Computed values

formula; space group; theory; remark; volume [Å³/atom]; expt.
Ga2Te4Se; C2/m; PET-OMAD-S+D3(BJ) (machine-learned potential); -; 26.9; -
K₂MgSnTe₄; I-42m, tetragonal; GGA-PBEsol; -; 32.8; -
ZrSn₃S₈; P2/m, monoclinic; rev-vdW-DF2; -; 23.0; -
Ag₃TeSe₂SF; Cm, monoclinic; HSE; -; 26.3; -
copper niobate; P-1, triclinic; HSE; not the ground state; 12.5; CuNb2O6 (Pbcn): volume 11.26 Å³/atom (diffraction)
LaGeI; P-3m1, trigonal; r2SCAN+D3(BJ); -; 32.5; -
MnPt₂Ni₄; P-1, triclinic; MACE-MPA-0 (machine-learned potential); -; 12.9; -
SrMg2Cu2Sn2; R-3m; r²SCAN; -; 22.5; -
KTlI₂; C2/m, monoclinic; r²SCAN; -; 44.4; -
SrTaF7; P21/m; r2SCAN+rVV10+SOC; -; 12.8; -
Ba₂Ir₃RhGa₁₀; Cm, monoclinic; r²SCAN; -; 20.3; -
RuWPt4Al8; C2/m; r²SCAN; -; 15.4; -
CaCuAs; I4₁md, tetragonal; MACE-MPA-0 (machine-learned potential); -; 20.6; -
BaMo₂WSe₃; P2₁/m, monoclinic; optPBE-vdW; -; 23.1; -
La₄Al₃InSe₈; Cm, monoclinic; r²SCAN; -; 25.5; -
Ga₅As₃Se₃; Pmm2, orthorhombic; GGA-PBEsol; -; 23.7; -
Sc₂SbSe; R-3m, rhombohedral; GGA-PBEsol; -; 22.0; -
Ag₄ZnCdAl₂Te₈; C2, monoclinic; GGA-PBEsol; -; 30.1; -
La₄PdPSe₂; P2/m, monoclinic; MS1; -; 28.3; -
InGa₂BP₄; Pm, monoclinic; PET-OMAD-S (machine-learned potential); -; 18.8; -
LuCuSrSe₃; Cmcm, orthorhombic; r²SCAN; -; 23.8; -
tin monoselenide; I4/m, tetragonal; HSE; -; 34.7; SnSe (Fm-3m): volume 27.27 Å³/atom (diffraction)
Cs₂TlVSe₄; I-42m, tetragonal; GGA-PBEsol; -; 34.0; -
MgYAgAu; I4/mmm, tetragonal; GGA-PBEsol; -; 20.2; -
strontium orthovanadate; R-3m, rhombohedral; PET-OMat-S (machine-learned potential); -; 14.7; volume 14.10 Å³/atom (diffraction)
HfZrTiS₃Se₃; R3, rhombohedral; rev-vdW-DF2; -; 22.5; -
PdNiIn₃; P-3m1, trigonal; PET-OMat-S (machine-learned potential); -; 19.5; -
Sc3Ga2N5; Immm; MACE-MPA-0 (machine-learned potential); -; 10.9; -
BaAu2InSn; I-4m2; r²SCAN; -; 26.3; -
Cd2ZnSeSTe; Cm; MACE-MPA-0 (machine-learned potential); -; 28.8; -
L12 CrNi3; Pm-3m; PET-OMat-S (machine-learned potential); -; 11.1; -
CeTiGe; P4/nmm, tetragonal; CHGNet 0.3.0 (machine-learned potential); -; 22.1; -